DFT results

PBE0-1/3 gives a Sc-for-La substitution in monoclinic LaTaO$_4$ [P2$_1$/c, No. 14] (1 out of 4) a calculated maximum bandgap in the neighbourhood of the Fermi energy of 6.618 eV and a calculated gap between the highest occupied and lowest unoccupied levels of 6.618 eV.
rMGGAC gives a neutral S-on-Se antisite (next to 4 Zn) in triclinic Hg1 S4 Se2 Zn5 [P1, No. 1] (calculated in a cell of 24 atoms) a calculated maximum bandgap in the neighbourhood of the Fermi energy of 1.989 eV and a calculated gap between the highest occupied and lowest unoccupied levels of 1.989 eV.
ωB97X predicts that As substituting for O in rhombohedral KNbO3 [R3m] (1 in 21) has a calculated maximum bandgap in the neighbourhood of the Fermi energy of 6.058 eV, a calculated gap between the highest occupied and lowest unoccupied levels of 6.058 eV, a net spin magnetisation per cell of 1 Bohr magnetons and a largest single-site spin moment (m$_{max}$) of 0.422 Bohr magnetons.
Measurements on undoped Ga2SeTe2 (defect zincblende with ordered vacancy planes, F-43m) find a band gap of 1.22 eV (optical transmission and reflectance). LDA gives P substituting for Se in Ga2SeTe2 [Cc] (1 in 6) (remark: doubtful) a calculated maximum bandgap in the neighbourhood of the Fermi energy of 0.515 eV.
TASK gives a Ru-for-Si substitution in beta-Y$_2$Si$_2$O$_7$ (16.7% Ru-doped) (remark: doubtful) a calculated maximum bandgap in the neighbourhood of the Fermi energy of 2.423 eV.
DD-RSH-CAM+SOC gives monoclinic Ge7 S1 Se2 Te4 [Cm, No. 8] a calculated maximum bandgap in the neighbourhood of the Fermi energy of 0.367 eV and a calculated gap between the highest occupied and lowest unoccupied levels of 0.367 eV.
PBEsol0 predicts that a Pb-for-Ga substitution in monoclinic strontium scandium gallium oxide Sr$_2$ScGaO$_5$ [Cm, No. 8] (1 out of 4) has a calculated maximum bandgap in the neighbourhood of the Fermi energy of 2.096 eV, a calculated gap between the highest occupied and lowest unoccupied levels of 1.980 eV, a net spin magnetisation per cell of 1 Bohr magnetons and a largest single-site spin moment (m$_{max}$) of 0.189 Bohr magnetons.
HSE12 gives CuSbTe [Pnma] a calculated maximum bandgap in the neighbourhood of the Fermi energy of 0.659 eV and a calculated gap between the highest occupied and lowest unoccupied levels of 0.659 eV.
PBEsol0 predicts that a vanadium-for-Ta substitution in double perovskite Ba$_2$HoTaO$_6$ (1 out of 4) (remark: doubtful) has a calculated maximum bandgap in the neighbourhood of the Fermi energy of 3.868 eV and a calculated gap between the highest occupied and lowest unoccupied levels of 3.868 eV.
HSE06 predicts that orthorhombic Ba2 Ga4 P1 Se7 [C222, No. 21] (near pair) has a calculated maximum bandgap in the neighbourhood of the Fermi energy of 1.192 eV, a calculated gap between the highest occupied and lowest unoccupied levels of 0.728 eV, a net spin magnetisation per cell of 2 Bohr magnetons, a largest single-site spin moment (m$_{max}$) of 0.454 Bohr magnetons and a defect–defect interaction energy (negative if attractive) of 0.014 eV.
In experiments on F2 O3 Sr2 Ti1 (P4/nmm), the band gap is 3.36 eV (powder, 295 K, diffuse reflectance). M05-2X predicts that tetragonal F2 O3 Sr2 Ti1 [P4/nmm, No. 129] has a calculated maximum bandgap in the neighbourhood of the Fermi energy of 7.573 eV and a calculated gap between the highest occupied and lowest unoccupied levels of 7.573 eV.
SOGGA gives a neutral Se-on-Te antisite (next to 3 W) in orthorhombic Mo1 Se2 Te2 W1 [Pmm2, No. 25] (calculated in a cell of 24 atoms) a calculated maximum bandgap in the neighbourhood of the Fermi energy of 0.753 eV and a calculated gap between the highest occupied and lowest unoccupied levels of 0.753 eV.